Sn (#63), -1.5% biaxial strain in the (001) plane by GFN1-xTB (tight binding) → strain energy 3.608 meV/atom, mean in-plane normal stress in the tension-positive convention -0.959 GPa
TiV2CrN4 (#160) by PET-OMat-S (machine-learned potential) → K0 263 GPa
CsRbNa2Cd2O4 (C2), -1.2% biaxial strain in the (001) plane by PBEsol → electron effective mass 0.30 m₀
face-centered cubic Au by AM05 → DOS within ~0.2 eV of EF 0.282 states/eV per atom, average Fermi velocity 13.45 10⁵ m/s
GeI3F (Pnma), at 4.5 GPa by r²SCAN+D3(BJ) → orientationally averaged effective hole mass (harmonic average) 0.741 m₀
Al2FeCu2 (#139) by MACE-MPA-0 (machine-learned potential) → K0 153 GPa
MgPt6Ga (#123) by PBEsol → calculated energy gap 0.00 eV
MgGa2Te4 (I422), at 4 GPa by r2SCAN → ΔV/V0 -9.573 %
HfSn3S6Se2 (P3m1), -3% biaxial strain in the (10-10) plane by SOGGA (remark: doubtful: the gap is so narrow that the bands may be crossed or inverted) → calculated energy gap 0.08 eV
Pt7Cu (Fm-3m), +2% uniaxial strain along [111] by HSE06 → DOS within ~0.2 eV of EF 0.661 states/eV per atom
Au2Ag6As (#71) by PET-OMAD-S (machine-learned potential) → K0 116 GPa
LiPd2Sb (#225) by mBEEF → formation enthalpy -0.76 eV per atom
ZnSeO4 (#88), +1.5% uniaxial strain along [100], other dimensions held by LDA → calculated energy gap 2.00 eV
VTi5C6 (C2/m) by PBEsol → mean atomic volume 9.7 A^3/atom
Pb7Se3Te4 (#166), R-3m order with 43% unlike pairs by vdW-DF-C09 (remark: doubtful: it includes the strain energy of another functional's geometry) → formation enthalpy -0.49 eV per atom
CuSnSiP3 (#8) by PET-OMat-S (machine-learned potential) (remark: without LO-TO splitting) → highest optical phonon frequency at Γ 466 cm-1
D022 ZrAl3 (I4/mmm) by optB88-vdW → mean atomic volume 18.0 A^3/atom
Sr2Au2Bi (#127) by HSEsol → mean atomic volume 27.8 A^3/atom
stannite-type Cu2ZnGeS4, +1% uniaxial strain along [001] by HSE06 → strong optical absorption onset E_onset at 10 μm⁻¹ 3.039 eV, reflectance at 589 nm 20.83 %, index of refraction n for 589 nm light 2.677, extinction coefficient k at 589 nm 0.071, index of refraction n for 193 nm light 2.519, extinction coefficient k at 193 nm 1.321 [lab value: unstrained Cu2ZnGeS4 (phase not stated): refractive index 2.65 (at 886 nm, at photon energy 1.4 eV)]
ScInS2 (R3m) by PET-OMAD-S (machine-learned potential) → mean atomic volume 21.5 A^3/atom
In4Al2N3Sb3 (#156), at 1.5 GPa by r²SCAN+rVV10 → ΔV/V0 -2.721 %
RuBi2 (C2/m) by PBEsol → Ru-site bond length averaged over the 8 nearest neighbours 2.765 Å
WN (#194) by MACE-MPA-0 (machine-learned potential) → mean atomic volume 10.1 A^3/atom [lab value: WN (P-6m2): volume 10.23 Å³/atom (diffraction)]
IrTe6I3 (#167) by r²SCAN+rVV10 → calculated energy gap 0.99 eV
HgZn3S2Te2 (#160) by PBEsol → mean atomic volume 24.8 A^3/atom
phi-AgIn2, +1.5% uniaxial strain along [110] by HSE06 (remark: doubtful: the k-mesh, or the interpolation on it, may be too coarse) → strain energy -0.213 meV/atom, tension-positive uniaxial stress -0.131 GPa
Fe7Re6 (R-3m) by PBEsol → calculated energy gap 0.00 eV
Sn4GeSi3 (#38) by HSE06 (remark: doubtful: it includes the strain energy of another functional's geometry) → formation enthalpy 0.11 eV per atom
Cu2RhAl3 (#123) by PBEsol → mean atomic volume 13.1 A^3/atom
CoPt3Pd4 (#12) by r2SCAN → mass per unit volume 15.09 g/cc, nearest-neighbor distance averaged over all atoms 2.701 Å, cell length a 18.09 Å, cell parameter along the b axis 2.756 Å, lattice constant c 4.739 Å, cell angle beta (conventional cell) 94.79 °
Sc2Se3 (#148) by SevenNet-l3i5 (machine-learned potential) → lowest optical phonon frequency at Γ (imaginary shown as negative) 86.81 cm-1
CuOF (C2/m) by PBEsol+DMFT → highest long-lived on-site d-electron moment in the paramagnetic (PM) phase 0.008 μ_B, largest instantaneous d-shell magnetic moment 0.326 μ_B, quasiparticle mass enhancement factor m*/mb 1.002